We ran r2SCAN meta-GGA on Bi₃Li₂NaS₆ [C2/m, #12] ((010) in-plane biaxial strain of -1.5%) and found that its lowest ω_opt(Γ) (< 0 if imaginary) is 45.77 cm⁻¹, its mean clamped-ion dielectric constant is 8.392 and its zero-frequency electronic refractive index (directional average) is 2.897. We ran r2SCAN meta-GGA on Si₈Ti₅V₃ [Cmmm, #65] (uniaxially strained by +3% along [001], zero transverse strain) and found that its D(E) averaged from about 0.4 eV below to about 0.4 eV above EF is 0.661 states/eV per atom. We ran DFT (PBE) on CoFeNiPd [Pmmm, #47] (uniaxial strain ε = -3% along [010]) and found that its D(E) averaged from about 0.2 eV below to about 0.2 eV above EF is 0.706 states/eV per atom, its spin polarisation in the vicinity of the Fermi level is -59.63 %, its largest on-site spin moment is 2.922 μB, its energy relative to the unstrained structure is 4.112 meV/atom and its uniaxial stress σ (positive in tension) is -3.432 GPa. We ran SevenNet-0 (machine-learned potential) on CeO₄Sn [C2/c, #15] and found that its lowest ω_opt(Γ) (< 0 if imaginary) is 103.0 cm⁻¹. When O₈Si₃Sn [C2/m, #12] (uniaxial strain ε = -2% along [010]) is calculated with DFT (PBE), the longest Sn–X distance (X = first-shell neighbor) is 2.075 angstrom and the mean transverse strain ε_trans is 0.703 %. When Ba₂O₆TiZr [P4/mmm, #123] ((110) in-plane biaxial strain of +2%) is calculated with rigid-ion Morse (force field), the energy relative to the unstrained structure is 11.07 meV/atom and the mean in-plane stress (negative in compression) is 6.213 GPa. When unstrained CoAl (Pm-3m) is measured, the band gap is 0 eV (metallic, no gap). When B2 CoAl [Pm-3m] (+2% uniaxial strain along [111], other dimensions held) is calculated with DFT (PBE), the computed energy gap is 0.00 eV. When CN₂Zr₃ [P3̄m1, #164] is calculated with WC, the computed energy gap is 0.00 eV. When O₂Ru [Pa3̄, #205] is calculated with DFT (PBE) (remark: doubtful: it includes the strain energy of another functional's geometry), the relative energy (rutile phase = 0) is 74.86 meV/atom. We ran DFT (PBE) on IrNiRu₂ [P3m1, #156] and found that its V/N is 13.4 Å³/atom. We ran SevenNet-l3i5 (machine-learned potential) on CoSn [Pm3̄m, #221] and found that its Voigt–Reuss–Hill shear modulus is 25.43 GPa, its Young's modulus (Voigt–Reuss–Hill average) is 72.34 GPa, its elastic modulus C11 is 172.9 GPa, its elastic modulus C12 is 145.7 GPa, its elastic modulus C44 is 38.61 GPa and its ν (Hill average) is 0.422. We ran PW91 on Cu₃Ir [Cmmm, #65] and found that its D(E) averaged from about 0.2 eV below to about 0.2 eV above EF is 0.679 states/eV per atom and its mean Fermi speed is 3.894 10⁵ m/s. When CsI₃Sr [P1, #1] is calculated with r2SCAN meta-GGA, the computed energy gap is 4.29 eV. We ran r2SCAN meta-GGA on an ultrathin sheet of Bi₂SSeTe (+1.5% equibiaxial in-plane strain) and found that its computed smallest direct gap is 1.633 eV. When F₆KMn₂Na [P2₁/m, #11] is calculated with r2SCAN meta-GGA, the computed k-mesh bandgap (can be wider than the actual bandgap, values under 0.1 eV given as 0) is 3.31 eV. When MoReS2Se2 [P-6m2] (+3.6% biaxial strain in the (0001) plane, other dimensions held) is calculated with PBE+D3(BJ), the computed energy gap is 0.00 eV. We ran DFT (PBE) on GeHgTe2 [R-3m] and found that its V/N is 27.9 Å³/atom. We ran GFN1-xTB (tight binding) on CSi3 [P3m1] and found that its lowest ω_opt(Γ) (< 0 if imaginary) is 126.7 cm⁻¹. We ran rev-vdW-DF2 on S₇SeSn₃V [P3m1, #156] and found that its total magnetic moment per atom is 0.09 μB/atom. We ran r2SCAN+SOC on Hf3W3C5 [Cm] (+1.5% biaxial strain in the (001) plane, other dimensions held) and found that its computed energy gap is 0.00 eV. We ran PET-OMat-S (machine-learned potential) on CoMoSi₂ [P4/mmm, #123] and found that its V/N is 12.5 Å³/atom. We ran DFT (PBEsol) on C₄Ta₃W [R3̄m, #166] (uniaxial strain ε = -1% along [0001]) and found that its V/N is 10.7 Å³/atom. When ReSe₄Sn [P6̄m2, #187] (+1.2% shear, axes [112̄0] and [11̄00]) is calculated with rev-vdW-DF2, the D(E) averaged from about 0.2 eV below to about 0.2 eV above EF is 0.569 states/eV per atom, the energy relative to the unstrained structure is 0.169 meV/atom and the shear component of the stress tensor is 0.221 GPa. Measurements on V (Im-3m) find a C44 of 43.2 GPa (cubic, single crystal, 300 K), a Poisson's ratio of 0.37 (bcc, polycrystal, powder-sintered, textured), a longitudinal speed of sound of 6025 m/s (polycrystal), a transverse speed of sound of 2.8 km/s and a Debye temperature of 390 K (bcc, mean value). We ran r2SCAN meta-GGA on V [Im3̄m, #229] and found that its elastic modulus C44 is 16.55 GPa, its ν (Hill average) is 0.427, its longitudinal sound speed in the polycrystalline material is 6.052 km/s, its transverse wave speed cT in a polycrystalline solid is 2.162 km/s and its θD^el is 309.0 K. When tetragonal InTe (+6.75% shear, axes [001] and [100]) is calculated with r2SCAN meta-GGA, the energy relative to the unstrained structure is 6.413 meV/atom and the shear component of the stress tensor is 0.907 GPa. In experiments on Al0.5Ga1.5O3 (alloy, monoclinic beta, C2/m), the band gap is 5.15 eV (film, XPS energy loss onset). We ran GLLB-SC on Ga3AlO6 [R3] (+1.5% uniaxial strain along [0001]) and found that its computed energy gap is 5.61 eV. When Ga₅InN₆ [R3, #146] is calculated with GFN1-xTB (tight binding), the V/N is 13.6 Å³/atom. We ran DFT-LDA on RbScSiO4 [P63] and found that its average electron effective mass is 0.52 m0. We ran PBE+D3(BJ) on HfSSe [C2/m, #12] (+2.4% shear, axes [010] and [100]) and found that its mh* (harmonic average over directions) is 0.287 m0, its energy relative to the unstrained structure is 0.711 meV/atom and its shear component of the stress tensor is 0.431 GPa. When Cs2PdF4 [I4/mmm] is calculated with DFT (PBEsol), the density ρ is 5.367 g/cm^3, the mean nearest-neighbour distance is 2.374 angstrom, the lattice parameter a is 4.426 angstrom, the length of lattice vector c is 14.16 angstrom and the mean distance between the palladium site and the 6 closest atoms is 2.164 angstrom. When HfO₈Ti₂W [Imm2, #44] is calculated with DFT-LDA, the total magnetic moment per atom is 0.10 μB/atom. Measurements on unstrained O3W (P21/c) find a volume of 13.24 Å³/atom (diffraction). When O₃W [Pm3̄m, #221] ((001) in-plane biaxial strain of +1.5%) is calculated with PET-OMat-S (machine-learned potential), the V/N is 14.8 Å³/atom.